DFT results

DFT-r2SCAN run on Ca2Si (space group P4/nmm) finished: formation energy = -0.44 eV per atom; vs measured: Ca2Si (Pnma): formation enthalpy -168 kJ/mol, or -0.5804 eV/atom (powder, 298 K, Knudsen effusion mass spectrometry and microbalance)
DFT-r2SCAN run on La3LuO6 (space group R3) finished: density = 6.96 g/cm³, energy above competing phases = 62 meV/atom, cohesive energy = 6.99 eV/atom